Calculated properties

tetragonal Sc₂Al₅Rh (I4/mmm) was studied in PET-OMAD-S (machine-learned potential), where its VRH shear modulus G equals 70.07 GPa, its polycrystalline Young's modulus (Hill) equals 171.4 GPa, its highest Γ-point phonon frequency of the simulation cell equals 366.8 cm⁻¹, its formation energy referenced to the Pm-3m phases of ScRh₃ and ScAl₃ equals -70.73 meV atom⁻¹, its Poisson's ratio (Hill) equals 0.223 and its longitudinal wave velocity of the polycrystalline aggregate equals 6.861 km s⁻¹.

tetragonal In₂AlN₃ (I-4m2) was studied in HSE06@PBE, where its calculated E_gap equals 1.49 eV.

hexagonal VTaB₂ (P-6m2) was studied in MACE-MPA-0 (machine-learned potential) (remark: without LO-TO splitting), where its highest phonon wavenumber at q = 0 (without LO–TO splitting) equals 665 cm⁻¹.

hexagonal IrAl₃ (P6₃/mmc) (-3% biaxial strain in the (0001) plane) was studied in PBEsol, where its electronic DOS in a window of about ±0.2 eV centered on the Fermi energy equals 0.236 states/eV per atom, its strain-induced change in total energy equals 40.40 meV atom⁻¹ and its avg. in-plane stress (+ = tension) equals -15.11 GPa.

Within MEAM (force field), MoSi2-type Ti₂Pd (-0.75% biaxial strain in the (001) plane) (remark: doubtful: it relaxed to a cell whose proportions differ from the given one's by over 8%) is found to have a strain-induced change in total energy of 0.684 meV atom⁻¹ and an avg. in-plane stress (+ = tension) of -0.897 GPa.

Within rigid-ion Morse (force field), rutile tin(IV) oxide (-1% uniaxial strain along [001]) is found to have a strain-induced change in total energy of 1.325 meV atom⁻¹ and a uniaxial stress σ (positive in tension) of -3.566 GPa.

Within LDA, MgTe (F-43m) is found to have a VRH shear modulus G of 12.27 GPa, a polycrystalline Young's modulus (Hill) of 33.31 GPa, a c11 of 48.42 GPa, a c12 of 34.08 GPa, a c44 of 17.58 GPa and a highest Γ-point phonon frequency of the simulation cell of 286.5 cm⁻¹.

Experiment gives MgAl2C2 (P-3m1) at ambient pressure a volume of 11.49 Å³/atom (298 K, diffraction). T2-MgAl₂C₂ (at 2 GPa) was studied in PBEsol, where its atomic volume equals 11.2 Å³ per atom.

When NbIr3 (Pm-3m) is measured, the volume is 14.75 Å³/atom (diffraction). Within PET-OMAD-S (machine-learned potential), Cu3Au-type NbIr₃ is found to have an atomic volume of 14.6 Å³ per atom.

Experimentally, KBiS2 (alloy, Fm-3m) has a band gap of 1.23 eV (diffuse reflectance). KBiS2 (R-3m) was studied in PBEsol, where its calculated smallest valence-to-conduction band gap at the same k-point equals 1.711 eV.

rock-salt zirconium(IV) carbide (Fm-3m) (+3% uniaxial strain along [110], other dimensions held) was studied in MACE-MPA-0 (machine-learned potential), where its strain-induced change in total energy equals 17.51 meV atom⁻¹ and its uniaxial stress σ (positive in tension) equals 13.33 GPa.

Within PBEsol, cubic MoSTe (F-43m) (remark: without LO-TO splitting) is found to have a highest phonon wavenumber at q = 0 (without LO–TO splitting) of 429 cm⁻¹.

Within r²SCAN, trigonal TiMoN (P3m1) is found to have a Debye temperature derived from elastic moduli of 614.0 K.

hcp elemental magnesium (P6₃/mmc) (+1% biaxial strain in the (0001) plane) was studied in SevenNet-l3i5 (machine-learned potential), where its wavenumber of the lowest-lying optical phonon at the Brillouin zone centre (negative if imaginary) equals 113.0 cm⁻¹.

Within PET-MAD-S 1.6 (machine-learned potential), hexagonal NbTaRuC (P-6m2) is found to have an atomic volume of 13.8 Å³ per atom.

Within PBEsol, hexagonal IrCuAl₂ (P-6m2) (remark: without LO-TO splitting) is found to have a highest phonon wavenumber at q = 0 (without LO–TO splitting) of 352 cm⁻¹.